| crystal | symmetry | measured | theory | r²SCAN bandgap including SOC [eV] |
|---|---|---|---|---|
| C₂₆H₁₀F₂N₄Se₂ | No. 2 | - | r²SCAN with spin–orbit coupling | 0.41 |
| C₈H₆N₂O₂ | No. 2 | - | r²SCAN with spin–orbit coupling | 2.19 |
| KTaN₂ | No. 122 | KTaN2 (Pbca): band gap = 2.5 eV (powder, diffuse reflectance) | r²SCAN with spin–orbit coupling | 3.05 |
| Ba₆Sc₂Ga₄O₁₅ | No. 13 | - | r²SCAN with spin–orbit coupling | 4.13 |
| C₁₂H₂₈Cs₂MgN₁₂O₂₂ | No. 2 | - | r²SCAN with spin–orbit coupling | 5.06 |
| Cs₂CdI₂Cl₂ | No. 139 | - | r²SCAN with spin–orbit coupling | 2.55 |
| NbS₂I₂ | No. 12 | - | r²SCAN with spin–orbit coupling | 1.50 |
| Li4TlBr5 | P3m1 | - | r²SCAN with spin–orbit coupling | 2.47 |
| AgCuZrSe₃ | No. 11 | - | r²SCAN with spin–orbit coupling | 0.43 |
| GeO₂ | No. 15 | GeO2 (rutile, P42/mnm): band gap = 4.6 eV | r²SCAN with spin–orbit coupling | 3.94 |
| CsLiZn₂H₆ | No. 15 | - | r²SCAN with spin–orbit coupling | 3.84 |
| C₁₇H₁₆BrNO₃S | No. 2 | - | r²SCAN with spin–orbit coupling | 3.37 |
| Li₃Ce₂AgSe₆ | No. 12 | - | r²SCAN with spin–orbit coupling | 0.61 |
| CsYIn₂Br₆ | No. 146 | - | r²SCAN with spin–orbit coupling | 3.32 |
| NaCuTiSe₃ | No. 11 | - | r²SCAN with spin–orbit coupling | 0.11 |
| C12H10N2O | Pc | - | r²SCAN with spin–orbit coupling | 2.81 |
| Ba₂GeTe₃ | No. 15 | - | r²SCAN with spin–orbit coupling | 1.83 |
| Cs₃ZrF₇ | No. 8 | - | r²SCAN with spin–orbit coupling | 6.38 |
| ordered BaBr₀.₅Cl₁.₅ | No. 115 | - | r²SCAN with spin–orbit coupling | 5.60 |
| La₆WO₁₂ | No. 148 | - | r²SCAN with spin–orbit coupling | 3.49 |
| C15H13ClN2O3 | P-1 | - | r²SCAN with spin–orbit coupling | 2.16 |
| Cu₂ScInO₄ | No. 164 | - | r²SCAN with spin–orbit coupling | 1.05 |
| C₁₀H₁₁F₃O₂S | No. 4 | - | r²SCAN with spin–orbit coupling | 3.79 |
| KGeICl₂ | No. 11 | - | r²SCAN with spin–orbit coupling | 2.31 |
| AcBiOS₂ | No. 129 | - | r²SCAN with spin–orbit coupling | 0.58 |
| LaAuSnTe₃ | No. 63 | - | r²SCAN with spin–orbit coupling | 0.29 |
| Sr₂CaUN₄ | No. 10 | - | r²SCAN with spin–orbit coupling | 1.10 |
| C₁₅H₁₁FN₂O₃S | No. 2 | - | r²SCAN with spin–orbit coupling | 2.73 |
| K₂PtSeS | No. 44 | - | r²SCAN with spin–orbit coupling | 1.30 |
| Rb2Sb4O11 | C2/m | - | r²SCAN with spin–orbit coupling | 2.81 |
| CdH3SI3 | Pm | - | r²SCAN with spin–orbit coupling | 2.33 |
| Na₃Ca₂PaSe₆ | No. 12 | - | r²SCAN with spin–orbit coupling | 1.85 |